Task: estimate the HSE06 result for a 2D slab of ZnSnBr₆.
Answer: computed Eg (direct) 3.064 eV

Task: estimate the r2SCANh result for Cs₂RbInF₆ (Fm3̄m) (-4.5% strain along [111], no Poisson relaxation).
Answer: computed Eg (direct) 7.871 eV

Q: What does AM05 give for ZrSiO₄ (P4̄m2)?
A: The computed Eg (direct) is 2.412 eV.

Q: What does mBJ give for Ag₄AlVO₆ (F222)?
A: The computed Eg (direct) is 0.536 eV.

Q: What does TPSS give for Cs₄WTeO₆ (P3)?
A: The computed Eg (direct) is 2.498 eV.

Q: What does HSE06@PBE give for ordered CdS₀.₅Se₀.₅ (P3m1)?
A: The computed Eg (direct) is 1.388 eV.

Q: What does PBEsol give for TlPbI₃ (Pm3̄m) (P = 2 GPa)?
A: The computed Eg (direct) is 0.522 eV.
As measured, TlPbI3 (Cmcm) at ambient pressure has a band gap of 2.23 eV (powder, 295 K, diffuse reflectance).

Q: What does WC give for Ga₅InP₆ (P3m1)?
A: The computed Eg (direct) is 1.079 eV.

Task: estimate the PBE result for 2H-SiC (ε_[11̄00] = -3%, uniaxial).
Answer: computed Eg (direct) 3.927 eV
When unstrained SiC (cubic, F-43m) is measured, the smallest direct gap is 6.0 eV (300 K).

Q: What does LDA give for GaN ((112̄0) biaxial strain, ε = +3%)?
A: The computed Eg (direct) is 1.568 eV.
As measured, unstrained GaN (2H, P63mc) has a band gap of 3.4 eV.

Q: What does PBEsol give for Lu2CdS4 (Fd-3m) (remark: doubtful)?
A: The computed Eg (direct) is 1.060 eV.
Experimentally, Lu2CdS4 (Fd-3m) has a band gap of 2.5 eV (powder, 300 K, optical).

Task: estimate the PBE+D4 result for Si₂N₂O (Cmc2₁) ((010) biaxial strain, ε = +3.6%).
Answer: computed Eg (direct) 4.968 eV

Q: What does PW91 give for ordered W₀.₅Mo₀.₅S₁.₅Te₀.₅ (P3m1) ((0001) biaxial strain, ε = -3%)?
A: The computed Eg (direct) is 1.014 eV.

Q: What does r2SCAN give for GeSi₃C₃Sn (Cm) (+3% strain along [100], no Poisson relaxation)?
A: The computed Eg (direct) is 0.378 eV.

Q: What does r2SCAN give for KH2PO3Te (Cm)?
A: The computed Eg (direct) is 3.555 eV.

Q: What does HSE03 give for LiGaS2 (P3m1)?
A: The computed Eg (direct) is 1.492 eV.
In experiments on LiGaS2 (orthorhombic Pna21), the band gap is 4.15 eV (single crystal, optical absorption).